DFT results

We ran HSE06 hybrid DFT on Ca₂NiN₂ (calcium nickel nitride) in C2/m (-1% strain applied along the [010] axis) (remark: doubtful) and found that its computed lowest direct band-gap energy E_dir is 0.652 eV.
We ran rVV10 on Ga2B4N3As3 in Amm2 and found that its computed lowest direct band-gap energy E_dir is 0.997 eV.
We ran HSE06 hybrid DFT on CsHBr2 in I4/mcm (+0.75% shear strain between [110] and [001]) and found that its computed lowest direct band-gap energy E_dir is 5.658 eV, its E_strained − E_unstrained is -0.487 meV per atom and its shear stress component is 0.038 GPa.
When tetragonal SrHfO3 in I4/mcm is calculated with DD-RSH-CAM, the computed lowest direct band-gap energy E_dir is 6.864 eV. As measured, SrHfO3 (Pnma) has a band gap of 6.1 eV (film, spectroscopic ellipsometry).
We ran HSE06 hybrid DFT on BaLa₂Nb₂O₉ (barium lanthanum niobium oxide) in I4/mmm (+1% uniaxial deformation along [100], cell otherwise fixed) and found that its computed lowest direct band-gap energy E_dir is 3.210 eV, its E_strained − E_unstrained is 1.194 meV per atom and its uniaxial stress (tension positive) is 3.075 GPa.
We ran CAM-B3LYP on SnGeSi6 in I-4 and found that its computed lowest direct band-gap energy E_dir is 3.682 eV.
We ran r2SCANh on C₁₂H₁₀Cl₂HgN₂O₄ in P1̄ ((001) plane strained biaxially by -3%) and found that its computed lowest direct band-gap energy E_dir is 3.485 eV.
When AgBC₄PN₃ in R3m (+2.4% strain applied along the [112̄0] axis) is calculated with DFT-LDA, the computed lowest direct band-gap energy E_dir is 3.931 eV.
We ran evGW0@r2SCAN on MgBePbSiAs₄ in C2 and found that its computed lowest direct band-gap energy E_dir is 0.719 eV.
We ran WC on NaNbO3 in Pm-3m and found that its computed lowest direct band-gap energy E_dir is 2.410 eV. In experiments on NaNbO3 (Pbcm), the smallest direct gap is 4.45 eV (295 K, spectroscopic ellipsometry).
We ran r2SCAN+D3(BJ) on CO₂-III (-1.2% strain applied along the [100] axis) and found that its computed lowest direct band-gap energy E_dir is 7.805 eV.
When Al5Sb3Se3 in Pmm2 (+0.8% uniaxial strain along [010]) is calculated with HSE06 hybrid DFT, the computed lowest direct band-gap energy E_dir is 1.452 eV, the reciprocal of the direction-averaged inverse hole effective mass is 0.282 mₑ, the E_strained − E_unstrained is 0.391 meV per atom and the uniaxial stress (tension positive) is 0.575 GPa.